vdW-DF3-opt2 run on Li5Pt (space group P-62m) finished: lowest q = 0 optical phonon frequency ν_opt (minus sign if imaginary) = 131.2 cm-1
GGA-PBEsol run on Sb2B3P4As (space group R3m) finished: lowest q = 0 optical phonon frequency ν_opt (minus sign if imaginary) = -32.42 cm-1
r²SCAN run on Zn3Ga2Se6 (space group R3), +1% [0001] uniaxial strain finished: lowest q = 0 optical phonon frequency ν_opt (minus sign if imaginary) = 55.84 cm-1, mean clamped-ion dielectric constant = 6.477, static refractive index n(0) averaged over directions = 2.545
HSE03 run on PdNiAuIn (space group Pmmm), under biaxial strain of -2% in the (001) plane finished: lowest q = 0 optical phonon frequency ν_opt (minus sign if imaginary) = 89.42 cm-1
rVV10 run on SnB2O3F2 (space group P31m) finished: lowest q = 0 optical phonon frequency ν_opt (minus sign if imaginary) = 114.5 cm-1
GGA-PBEsol run on In2ZrTi (space group P4mm) finished: lowest q = 0 optical phonon frequency ν_opt (minus sign if imaginary) = 35.41 cm-1
PET-OMat-S (machine-learned potential) run on Ca4Ru (space group Pm-3m) finished: lowest q = 0 optical phonon frequency ν_opt (minus sign if imaginary) = 29.01 cm-1
HSEsol run on BaMgAl (space group I4/mmm) finished: lowest q = 0 optical phonon frequency ν_opt (minus sign if imaginary) = 70.16 cm-1
r²SCAN run on YAP (YAlO3), at p = 3 GPa finished: lowest q = 0 optical phonon frequency ν_opt (minus sign if imaginary) = 133.4 cm-1, mean clamped-ion dielectric constant = 3.847, static refractive index n(0) averaged over directions = 1.961; vs measured: YAlO3 (Pnma) at ambient pressure: refractive index = 1.938 (at 589 nm); YAlO3 (orthorhombic distorted perovskite (Pbnm), Pnma) at ambient pressure: electronic permittivity = 3.7 (single crystal, along c, 300 K, spectroscopic ellipsometry)
r²SCAN run on Co6Zn3Si2Ge (space group Cmmm), under biaxial strain of +2% in the (001) plane, other dimensions fixed finished: lowest q = 0 optical phonon frequency ν_opt (minus sign if imaginary) = 119.1 cm-1
GGA-PBEsol run on MgZn5S4Te2 (space group P3m1) finished: lowest q = 0 optical phonon frequency ν_opt (minus sign if imaginary) = 20.92 cm-1, average lattice thermal conductivity at 300 K = 4.412 W/m·K, phonon thermal conductivity κ_ph in the plane normal to c at 300 K = 5.433 W/m·K, isotropic average of the lattice thermal conductivity tensor at 300 K in the absence of isotopic disorder = 4.522 W/m·K
SevenNet-l3i5 (machine-learned potential) run on NbNiCuAl (space group P-6m2) finished: lowest q = 0 optical phonon frequency ν_opt (minus sign if imaginary) = 93.26 cm-1
GGA-PBEsol run on AlNbO4 (space group I-4m2), relaxed from the Imm2 structure finished: lowest q = 0 optical phonon frequency ν_opt (minus sign if imaginary) = 168.9 cm-1, mean clamped-ion dielectric constant = 4.983, static refractive index n(0) averaged over directions = 2.232, optical birefringence (extraordinary minus ordinary) = -0.020
rev-vdW-DF2 run on rhombohedral graphite (C), under biaxial strain of -0.8% in the (0001) plane finished: lowest q = 0 optical phonon frequency ν_opt (minus sign if imaginary) = 850.8 cm-1
GGA-PBEsol run on MgGa2PbN4 (space group I-42m) finished: lowest q = 0 optical phonon frequency ν_opt (minus sign if imaginary) = 134.6 cm-1
rVV10 run on Zn3GaAlS6 (space group R3m) finished: lowest q = 0 optical phonon frequency ν_opt (minus sign if imaginary) = 36.85 cm-1